DFT results

Crystal	Space group	System	Functional	Remark	εs	observed
MgCdZn2Te4	I-42m	-	DFT-PBEsol	doubtful	10.6	-
BaSrHf3O8 (barium strontium hafnium oxide)	Cm	-	DFT-PBEsol	-	15.8	-
Ba2H3Br	P-3m1	-	DFT-r2SCAN	-	10.5	-
indium(III) arsenate	Cmcm	-	DFT-PBEsol	-	10.5	-
NaLiTa2S4 (sodium lithium tantalum sulfide)	P-3m1	-	DFT-PBEsol	-	13.2	-
BaPbLu4O8 (barium lead lutetium oxide)	Amm2	(001)-plane biaxial strain: -3%	DFT-r2SCAN	-	28.3	-
Ba2LaSbO6	Fm-3m	at the lattice parameters of Ba2YSbO6	r2SCAN+D3(BJ)	-	22.8	unstrained Ba2LaSbO6 (R-3): static permittivity 15.8 (polycrystal, resonant modes of a filled microwave cavity)
foordite tin niobate	-	under uniaxial strain of -2.4% in the [100] direction	DFT-r2SCAN	-	79.6	-
Hf2ZrTiO8	Cmm2	-	DFT-r2SCAN	doubtful: two programs disagree under PBEsol	60.9	-
SnSi4O9	C2	-	DFT-PBEsol	-	15.3	-
Mg2SiSe4	I-42m	-	DFT-PBEsol	-	7.9	-
MgZn2O3	Cc	-	DFT-r2SCAN	-	7.6	-
RbAgHfF6 (rubidium silver hafnium fluoride)	P312	-	DFT-PBEsol	-	7.0	-
SrBaMgPAs	Cmc21	-	DFT-r2SCAN	-	15.0	-
RbKGaF5 (rubidium potassium gallium fluoride)	Pmmm	-	DFT-r2SCAN	-	5.8	-
SrZrSi2O7	Cmcm	-	DFT-r2SCAN	-	9.7	-
Na2CdSiSe4	I-42m	-	r2SCAN+D3(BJ)	-	13.1	-
BeCd3S4 (beryllium cadmium sulfide)	P-43m	-	BLYP+D3(BJ)	-	9.4	-
K2HfWO6 (potassium hafnium tungsten oxide)	Fm-3m	-	DFT-PBEsol	-	91.1	-
B5P2AsBi2	C2	P = 20 GPa	DFT-r2SCAN	-	12.2	-
In2GaAl2N5 (indium gallium aluminum nitride)	R3m	-	DFT-r2SCAN	doubtful	10.3	-
RaSr2Se3	P-3m1	+1% biaxial strain in the (11-20) plane	DFT-PBEsol	-	12.8	-
Al5AsSb4	Imm2	-	DFT-PBEsol	doubtful	13.2	-
BaBiAsB2O7	R3	-	r2SCAN+D3(BJ)-ATM	-	12.5	-